formula & symmetry & system & theory & remark & result & measured \\
\hline
Pb₂GeS₃ & P-3m1 & - & GGA-PBEsol & - & volume 23.3 Å³ per atom & - \\
SnGeO2 & - & sheet & PBE0@PBE & - & electron affinity 3.36 eV & - \\
ordered Mg₀.₅Zn₀.₅O & R-3m & -4.5% equibiaxial strain in (0001), other strain components zero & GGA-PBEsol & without LO-TO splitting & highest zone-center phonon 602 cm⁻¹ & - \\
SiO₂ & C2/c & under uniaxial strain of -1.5% in the [001] direction & revPBE+D3(BJ) & - & calculated smallest direct gap 6.072 eV & unstrained SiO2 (P42/mnm): optical gap 8.75 eV (single crystal, 290 K, optical absorption threshold) \\
Ge₁₁C & Cm & - & GGA-PBEsol & doubtful: it includes the strain energy of another functional's geometry & formation energy 0.21 eV per atom & - \\
VMo₃Ge₄Si₄ & Imm2 & +2.4% equibiaxial strain in (001), other strain components zero & SevenNet-0 (machine-learned potential) & - & energy relative to the unstrained cell 18.61 meV/atom; mean in-plane stress, positive in tension 8.191 GPa & - \\
Sr₂TiRuO₆ & I4/m & (001)-plane biaxial strain: -1.6% & LAK & - & calculated band gap 0.00 eV & - \\
PtPdSi2 & P21/m & -3% biaxial strain in the (010) plane & GGA-PBE & - & calculated band gap 0.00 eV & - \\
rock-salt YSe & Fm-3m & under 4 GPa & vdW-DF-cx & - & volume 22.5 Å³ per atom & YSe (Fm-3m) at ambient pressure: volume 23.19 Å³/atom (diffraction) \\
CdZrO3 & Pm-3m & - & GGA-PBEsol & - & bulk modulus 169 GPa & - \\
InGaAl2O6 & R3 & +1.5% uniaxial strain along [11-20] & GGA-PBEsol & - & energy relative to the unstrained cell 1.964 meV/atom; uniaxial stress, positive in tension 4.550 GPa & - \\
VNbS₄ & - & free-standing 2D crystal, in-plane strain: +1%, biaxial & optB86b-vdW & - & magnetic moment 0.20 μB per atom & - \\
CoNi₃ & R-3m & (0001)-plane biaxial strain: +3% & EAM (force field) & - & volume 11.6 Å³ per atom & - \\
ordered Mo₀.₅W₀.₅ & P3m1 & - & PET-OMAD-S (machine-learned potential) & - & volume 16.0 Å³ per atom & - \\
Co3PdSi4 & R3 & - & PET-OMat-S (machine-learned potential) & without LO-TO splitting & highest zone-center phonon 394 cm⁻¹ & - \\
InGaN2 & P3m1 & - & GW (G0W0@PBE) & - & calculated band gap 0.69 eV & In0.5Ga0.5N (alloy, wurtzite, P63mc): band gap 1.75 eV (film, 295 K, optical absorption) \\
Li₄Mn₄PAs₃ & P4mm & - & r2SCAN meta-GGA & doubtful: it includes the strain energy of another functional's geometry & formation energy -0.69 eV per atom & - \\
Co₇AuIn₄ & P2/m & - & MACE-MPA-0 (machine-learned potential) & - & shear modulus (Hill average) 45.92 GPa; Young's modulus (Hill average) 123.9 GPa; Poisson's ratio (Hill average) 0.349; longitudinal speed of sound in a polycrystal 4.403 km/s; transverse speed of sound in a polycrystal 2.121 km/s; elastic Debye temperature 291.2 K & - \\
ordered WS₁.₅Se₀.₅ & - & free-standing 2D crystal & GFN1-xTB (tight binding) & - & mean in-plane Young's modulus of the sheet 111.7 N/m & - \\
Mg3CdZn2O6 & Cm & -2% biaxial strain in the (001) plane & GGA-PBE & - & electron effective mass 0.26 electron masses & - \\
Mg₂CuO₃ & P-3m1 & - & GGA-PBEsol & - & calculated band gap 0.00 eV & - \\
inverse perovskite Ca₃PbO & - & - & HSE03 & - & calculated smallest direct gap 0.236 eV & - \\
LaAgHf₂O₆ & P4/mmm & - & SCAN & - & electron effective mass 0.47 electron masses & - \\
WC-type MoP & - & (0001)-plane biaxial strain: -1.6% & GGA-PBE & - & lattice constant a 3.189 Å; lattice constant c 3.227 Å; density 7.414 g/cm³; mean distance to the nearest neighbour 2.448 Å; shortest distance from P to its first shell of neighbours 2.448 Å; longest distance from P to its first shell of neighbours 2.448 Å & unstrained MoP (P-6m2): density 7.34 g/cm³; unstrained MoP (hP2, P-6m2): a = 3.23 Å \\
InSc₂GaN₄ & I-4m2 & [100]–[001] shear strain: +4.5% & DFT-LDA & - & calculated smallest direct gap 1.465 eV & - \\
Ba8Sb4OH2 & I4/mmm & - & MACE-MPA-0 (machine-learned potential) & - & volume 35.1 Å³ per atom & - \\
GaPbTe & R-3m & - & vdW-DF-cx & - & density of states within about 0.2 eV of the Fermi level 0.535 states/eV per atom & - \\
Sn5SSe4 & R-3m & - & PET-OMat-S (machine-learned potential) & without LO-TO splitting & highest zone-center phonon 199 cm⁻¹ & - \\
Hf₂ZrSiO₈ & Cmmm & - & WC & - & calculated band gap 2.49 eV & - \\
Ni3Zn3Sn2 & Pmm2 & +2% uniaxial strain along [001], other dimensions held & GGA-PBE & - & mean distance to the nearest neighbour 2.570 Å; shortest distance from Ni to its first shell of neighbours 2.488 Å; longest distance from Ni to its first shell of neighbours 3.330 Å & - \\
ordered ZrS₁.₅Te₀.₅ & Pmn2₁ & (010)-plane biaxial strain: -3% & rev-vdW-DF2 & - & calculated band gap 0.00 eV & - \\
ZnPbSe₂ & P4mm & - & r2SCAN meta-GGA & - & volume 26.6 Å³ per atom & - \\